We ran r2SCAN on Y2TeO6 (P212121) and found that its E_f is -2.79 eV/atom.
We ran r2SCAN on a (103)-oriented HfTiIr surface (I4mm) and found that its surface formation energy is 2.02 J/m^2.
We ran r2SCAN+rVV10 on Ta3Ir5 (Cmmm) and found that its theoretical density is 20.41 g/cm3, its formation energy ΔEcp relative to the most competing phases is 50 meV/atom, its cohesive energy per atom is 8.53 eV/atom and its DOS(EF) is 0.53 per eV per atom.
When ZrIrSb (F-43m) (temperature: 300, mass of: Sb, mass: 74.9) is calculated with Boltzmann equation in r2SCAN, with Sb's mass set to 74.9, the r2SCAN Boltzmann-transport lattice thermal conductivity κ_lat at room temperature, averaged over x, y and z, with the mass of one element artificially changed is 21.33 W/m·K, the maximum directional κL at room temperature from the r2SCAN phonon Boltzmann transport equation with one element's mass modified is 21.33 W/m·K, the smallest principal component of the lattice thermal conductivity tensor at room temperature from the Boltzmann transport equation with r²SCAN and a modified mass for one element is 21.33 W/m·K, the ratio of κph along the most conductive direction to that along the least conductive at room temperature with one element assigned a different mass (Boltzmann transport, r²SCAN meta-GGA) is 1.00, the isotopically pure average lattice thermal conductivity at room temperature (r2SCAN, BTE, one element's mass changed) is 22.37 W/m·K and the average frequency-normalised phonon broadening at room temperature from Boltzmann transport in r2SCAN with a modified mass for one element is 0.33 %.
When Zn3Te2Se (Cc) is calculated with strained cells' stresses (r2SCAN), the P-wave modulus (AMSET input) is 90 GPa.
We ran HSE06, on the structure from r2SCAN on LaYO2(O2) (Cm) and found that its high-frequency dielectric constant (HSE06) is 3.77.
When Mg2CdSe3 (Cmc2_1) (temperature: 900, bands: hse06, carriers: holes, doping: 19) is calculated with AMSET without the carriers' screening of phonons (r2SCAN's bands fitted to HSE06's, with spin-orbit coupling), the AMSET-calculated hole mobility μh at 900 K is 2 cm² V⁻¹ s⁻¹, the AMSET hole mobility along the second-best axis at 900 K is 2 cm² V⁻¹ s⁻¹, the fraction of hole scattering due to polar phonons in the pure crystal at 900 K is 93 %, the polar optical phonon scattering rate of holes in the pure crystal at 900 K is 423.6 per ps, the AMSET carrier mobility at a p-type doping level of 10¹⁹ cm⁻³ and T = 900 K is 2 cm² V⁻¹ s⁻¹ and the hole conductivity σp from AMSET (10¹⁹ holes/cm³, 900 K) is 4 S/cm.
When CuCrO2 (P63/mmc) is calculated with HSE06, the highest Γ-point phonon frequency without LO–TO splitting (HSE06) is 757 cm^-1, the band strength A of the most intense infrared absorption with the HSE06 hybrid functional is 1614 km/mol per formula unit, the total IR intensity per unit volume (HSE06) is 48.66 km/mol per Å³, the relative contribution of the most intense peak to the total infrared intensity at the HSE06 level is 76 % and the ν (strongest IR line, HSE06) is 500 cm^-1. Measurements on CuCrO2 (3-layer polytype, R-3m) find a highest zone-centre phonon of 702.7 cm⁻¹ (powder, Raman).
We ran r2SCAN on PrGa (Cmcm) (remark: 4f moments left out; the magnetic order is undecided) and found that its net magnetic moment μ is 0.12 μ_B/atom.
When Y4PtGa3 (Imm2) is calculated with r2SCAN, the clean-limit coherence length (r2SCAN) is 2677 nm, the London magnetic penetration depth of the defect-free crystal from r2SCAN is 85 nm, the electron–phonon coupling constant times mean square phonon energy in r2SCAN is 74 meV² and the α²F-weighted log-average phonon energy from r2SCAN is 11.9 meV.
When Cd2Pd3O8 (C2/m) is calculated with r2SCAN+U, the mean atomic volume is 12.4 Å³/atom.
When PbGeS3 (P21/c) is calculated with r2SCAN+rVV10, the E_f is -0.55 eV/atom.
We ran HSE06+D3 on KGaTe2 (I-42d) and found that its electronic dielectric constant is 6.10, its lowest optical phonon frequency at Γ is 36 cm^-1 and its highest zone-centre vibrational frequency including the LO shift is 250 cm^-1.
We ran HSE06 on Li2SiO3 (Cmc2_1) and found that its κL along the highest-κL direction (BTE, HSE06, 300 K) is 14.15 W/m·K.
We ran r2SCAN, from the elastic constants on Al2GeTe (I-42d) and found that its vL (polycrystal) is 5.02 km s⁻¹, its shear-wave speed in the polycrystal is 2.88 km s⁻¹ and its θD from the elastic constants Cij is 316 K.
When Zn3BeS4 (I-42m) (temperature: 300) is calculated with r2SCAN, the phonon thermal conductivity along the c axis at room temperature from r2SCAN Boltzmann transport calculations is 19.67 W/m·K.
We ran r2SCAN+rVV10 on GdNiSi3 (Cmmm) and found that its E_f is -0.71 eV/atom.
We ran r2SCANh on Zn2SnSiAs4 (I-4) and found that its mean atomic volume is 23.2 Å³/atom.
When AsTeSe2 (P1) is calculated with HSEsol, the mean atomic volume is 33.8 Å³/atom.
When chalcopyrite ZnSiAs2 (I-42d) (temperature: 300, carriers: electrons, doping: 19) is calculated with r2SCAN, the electron mobility μe at room temperature along the second-highest-mobility axis (AMSET) is 539 cm² V⁻¹ s⁻¹, the Fröhlich scattering fraction for electrons in the impurity-free crystal at room temperature is 91 %, the intrinsic electron–polar-phonon scattering rate at room temperature is 9.1 per ps, the electron mobility at n = 10¹⁹ cm⁻³ and 300 K (AMSET) is 197 cm² V⁻¹ s⁻¹, the σ (AMSET, ne = 10¹⁹ cm⁻³, T = 300 K) is 315 S/cm and the maximum n-type power factor along the best axis at room temperature (AMSET) is 44.4 μW/(cm K²).
When AcIr2Al5 (Immm) is calculated with r2SCAN+rVV10, the B0 is 96 GPa.
We ran r2SCAN on Ca7SnN6 (Ibam) and found that its computed band gap is 1.58 eV.
We ran r2SCAN on PdCd2In (P6_3cm) (spin-paired calculation) and found that its theoretical density is 9.19 g/cm3, its cohesive energy per atom is 2.47 eV/atom and its DOS(EF) is 0.233 per eV per atom.
When Na2NiO2 (Cmc21) is calculated with evGW0 from r2SCAN, the minimum direct band gap (evGW0) is 4.06 eV.
We ran r2SCANh on CaLaMgTaO6 (Pc) and found that its mean atomic volume is 12.3 Å³/atom.
When a (01-18)-oriented Ge3Te4 surface (R-3m) is calculated with r2SCAN+D4, the E_vac − EF is 4.56 eV.
When MgHgCd2Te4 (I-42m) (temperature: 600, bands: hse06, doping: 19) is calculated with Boltzmann transport at a constant relaxation time (r2SCAN's bands fitted to HSE06's, with spin-orbit coupling), the Seebeck coefficient at 600 K and a hole concentration of 10¹⁹ cm⁻³ in the constant relaxation time approximation is 373 μV K⁻¹, the transport effective mass at a hole density of 10¹⁹ cm⁻³ and 600 K is 0.61 m0, the Fermi surface complexity factor at a hole concentration of 10¹⁹ cm⁻³ and 600 K is 1.8, the power factor S²σ at optimal hole doping at 600 K for a relaxation time of 10 fs is 17.2 μW/(cm K²), the peak thermoelectric power factor (PF) for holes along the most favourable axis at 600 K with a constant relaxation time of 10 fs is 17.5 μW/(cm K²) and the ratio of the maximum p-type power factor along the best axis to the worst-axis power factor at the same carrier concentration and 600 K is 1.0.
When MnPd5S (P4/mmm) is calculated with r2SCAN, the highest magnetic moment on any atom is 4.31 μB, the saturation magnetization is 0.00 T, the unsigned degree of spin polarisation at EF is 0.00 % and the lowest energy among non-FM spin configurations, referenced to FM is -7 meV per magnetic atom.
When NbMoTe4 (P-6m2) (gap: HSE06, wavelength: 365, period: 100, width: 30, height: 250) is calculated with Meep, on r2SCAN, the wire-grid polarizer extinction ratio at 365 nm is 66.5 dB and the wire-grid polarizer transmittance at 365 nm is 45 %.
We ran r2SCAN+U on ZnCoTe3O8 (C2) and found that its net magnetic moment μ is 0.00 μ_B/atom.
We ran r2SCAN-L on MgNiF6 (Fm-3m) and found that its sensitivity of ¹⁹F chemical shielding to volume expansion is -2.88 ppm per % and its maximum ¹⁹F shielding span is 13 ppm.
When BaAs2S4 (P1) is calculated with r2SCAN+rVV10, the theoretical density is 3.84 g/cm3, the formation energy ΔEcp relative to the most competing phases is 69 meV/atom and the cohesive energy per atom is 3.78 eV/atom.